FePdSe<sub>4</sub> (space group No. 12) (up-up-down magnetic order) was studied in rev-vdW-DF2+SOC, where its highest spin moment of any atom equals 1.183 Bohr magnetons and its largest magnitude of the atomic orbital moment μ<sub>L</sub> equals 0.088 Bohr magnetons.
Within PET-OMat-S+D3(BJ) (machine-learned potential), Sr2Ca2AsBiO (space group I4mm) (+3% biaxial strain in the (110) plane, other dimensions held) is found to have an elastic strain energy of 16.22 meV atom⁻¹ and a mean in-plane stress σ<sub>∥</sub> (positive = tensile) of 3.063 GPa.
ordered Cd<sub>0.6</sub>Hg<sub>0.4</sub>S<sub>0.2</sub>Se<sub>0.8</sub> (space group No. 160) was studied in HSE06 hybrid DFT, where its calculated direct gap E<sub>g</sub>,dir equals 0.579 eV.
barium ruthenate (BaRuO<sub>3</sub>) (space group No. 186) (under biaxial strain of -1.5% in the (10-10) plane) was studied in SOGGA, where its D(E) averaged from about 0.2 eV below to about 0.2 eV above E<sub>F</sub> equals 0.732 states/eV per atom.
Sc2Si4O11 (space group P-1) (at 3 GPa) was studied in rev-vdW-DF2 (remark: doubtful), where its directionally averaged hole effective mass (harmonic mean) equals 5.983 mₑ.
As measured, K2PuCl6 (C2/m) has a volume of 31.14 Å³/atom (diffraction). Within HSE06 hybrid DFT, K<sub>2</sub>PuCl<sub>6</sub> (space group No. 164) is found to have an average volume per atom of 30.8 Å³ per atom.
Within r2SCAN meta-GGA, Hf8Ru3Zn (space group P4/mmm) is found to have a bulk modulus of 145 GPa.
Within LC-ωPBE, stillwellite-type lead borophosphate is found to have a calculated direct gap E<sub>g</sub>,dir of 11.46 eV and a median ħω of optical transitions of 17.73 eV.
When WC (P-6m2) is measured, the volume is 10.38 Å³/atom (diffraction). hexagonal tungsten carbide was studied in SOGGA, where its average volume per atom equals 10.3 Å³ per atom.
Within DFT (PBEsol), LiNbCoAl (space group No. 216) (-2.4% strain along [110], no Poisson relaxation) is found to have a calculated direct gap E<sub>g</sub>,dir of 0.836 eV.
When unstrained C6H4F8N2O6 (P-1) is measured, the volume is 11.69 Å³/atom (293 K, diffraction). Within rVV10, C<sub>6</sub>H<sub>4</sub>F<sub>8</sub>N<sub>2</sub>O<sub>6</sub> (space group No. 2) (under biaxial strain of +0.8% in the (100) plane) is found to have an average volume per atom of 10.6 Å³ per atom.
Within r2SCAN meta-GGA, Br4Cl2RuTl2 (space group C2/m) is found to have a ΔE<sub>f</sub> of -0.89 eV per atom.
AgYF<sub>4</sub> (space group No. 123) was studied in PET-MAD-S 1.6+D3(BJ) (machine-learned potential), where its G<sub>VRH</sub> equals 38.53 GPa, its Young's modulus (Voigt–Reuss–Hill average) equals 101.1 GPa, its C<sub>11</sub> equals 167.2 GPa, its C<sub>12</sub> equals 73.88 GPa, its C<sub>13</sub> equals 51.96 GPa and its C<sub>33</sub> equals 129.6 GPa.
Within DFT-LDA, ZrV2S4 (space group Cm) (on the lattice of ZrV2Se4) is found to have a magnetization M of 0.01 μB per atom.
HfW<sub>2</sub>CrN<sub>2</sub> (space group No. 99) was studied in MACE-MPA-0 (machine-learned potential), where its lowest optical phonon frequency at Γ (imaginary shown as negative) equals 73.14 cm⁻¹.
Sr<sub>3</sub>NbFe<sub>2</sub>Se<sub>9</sub> (space group No. 164) was studied in PBEsol+SOC, where its D(E) averaged from about 0.4 eV below to about 0.4 eV above E<sub>F</sub> equals 0.715 states/eV per atom, its highest spin moment of any atom equals 2.574 Bohr magnetons and its largest magnitude of the atomic orbital moment μ<sub>L</sub> equals 0.090 Bohr magnetons.